Simulation summary

Within DFT-PBEsol, L12 Pd3Sn (Pm-3m) is found to have an a-axis length of 3.974 Å, a ρ_calc of 11.59 g cm⁻³, a mean nearest-neighbour distance of 2.810 Å and a min. internuclear distance of 2.810 Å. Experiment gives it a = 3.967 Å (diffraction).
Within MS-B86bl, the (010) surface of RhCoCuAl3 (Amm2) (10.4 Å film) (remark: doubtful: it includes the strain energy of another functional's geometry) is found to have a specific surface energy of 1.67 J m⁻².
the BaPd4B(0 0 1) surface (Pnma) (film thickness 17.9 Å) was studied in DFT-PBEsol, where its specific surface energy equals 1.11 J m⁻².
Within r2SCAN+D3(BJ), a substitutional fluorine impurity at the oxygen site (2-fold site) in magnesium molybdate (MgMoO4) (C2/c) (1/24 substitution) is found to have a total spin magnetic moment of the cell of 1 μB and a largest single-site spin moment (m_max) of 0.494 μB.
Within DFT (LDA), a substitutional nitrogen impurity at the sulfur site (site 3 of 4) in ordered TiSnS2.5Se1.5 (Cm) (1/10 substitution) (remark: doubtful: it includes the strain energy of another functional's geometry) is found to have a substitution energy E_sub of 1.51 eV.
A neutral Ba vacancy (site 1 of 2) in Ba3Sc2NbO9 (P-3m1) (30-atom cell) was studied in r2SCAN+SOC, where its electronic DOS in a window of about ±0.4 eV centered on the Fermi energy equals 0.695 states/eV per atom.
Within DFT (LDA), the (010) surface of ZrTiMo2C4 (C2/m) (4.6 Å film) is found to have an electronic DOS in a window of about ±0.2 eV centered on the Fermi energy of 0.446 states/eV per atom.
Ba2PbZr3O9 (C2) was studied in LAK (remark: doubtful: it includes the strain energy of another functional's geometry), where its enthalpy of formation equals -3.37 eV/atom.